Computed values

Crystal, Symmetry, Case, Method, Remark, Result, experimental value
Sn3Ge3N8, P-6, -1% uniaxial strain along [1-100], DFT-PBEsol, -, atomic volume 14.1 Å^3/atom, -
Al2TaNbO8, Cm, +0.75% biaxial strain in the (001) plane, DFT-PBE, -, unit-cell parameter a 12.35 Å; cell parameter along the b axis 3.830 Å; unit-cell parameter c 6.498 Å; crystallographic density D_x 5.174 g cm⁻³; average nearest-neighbor distance ⟨d_NN⟩ 1.884 Å; smallest first-neighbour distance of aluminum 1.830 Å, -
Hf₂CaSrO₆, P4/mmm, -, PBE0@PBE, -, calculated E_g 6.29 eV, -
ordered W₀.₅Mo₀.₅O₃, P2₁/m, "P21/m chemical order, 33% hetero-pairs", DFT (r2SCAN), -, calculated E_g 1.51 eV, -
ordered Sn₁.₅Ge₀.₅C, P6₃mc, "-2.25% biaxial strain parallel to (0001), zero out-of-plane strain", PET-OMat-S (machine-learned potential), -, strain energy 10.06 meV atom⁻¹; ⟨σ_∥⟩ (tension positive) -3.595 GPa, -
AgLa₃, P6₃/mmc, at 3 GPa, DFT (r2SCAN), -, calculated E_g 0.00 eV, -
A15 Cr₃Ge, -, -, DFT-PBE, -, formation enthalpy -0.05 eV per atom, -
TaTiAl6, C2/m, -, DFT-PBE, doubtful: it includes the strain energy of another functional's geometry, formation enthalpy -0.37 eV per atom, -
c-zirconia, -, at 2.5 GPa, DFT-PBE, -, static ε_r 44.4, "ZrO2 (cubic, Fm-3m) at ambient pressure: static permittivity 27.2"
ordered ZnS₀.₆Se₀.₄, I-4m2, -, hybrid DFT (HSE06), -, calculated E_g 2.95 eV, -
KBr, Fm-3m, on the lattice of KI, B3PW91, -, calculated min. direct gap 5.666 eV, unstrained KBr (Fm-3m): band gap 7.4 eV
Ni₂Sc₂N₃Cl₃, P-6m2, -, DFT (r2SCAN), -, net magnetic moment μ 0.32 μ_B/atom, -
CdMg₂Cl₆, C2/m, -, PBE+D3(BJ), -, atomic volume 23.1 Å^3/atom, -
NaCl-type indium arsenide, -, -, revTPSS, -, atomic volume 22.7 Å^3/atom, InAs (F-43m): volume 27.79 Å³/atom (diffraction)
WN, P63mc, +1% uniaxial strain along [0001], DFT-PBEsol, -, average transverse strain -0.333 %, -
double perovskite AgK₂SbCl₆, -, at 2 GPa, DFT-PBE, -, calculated min. direct gap 2.305 eV, -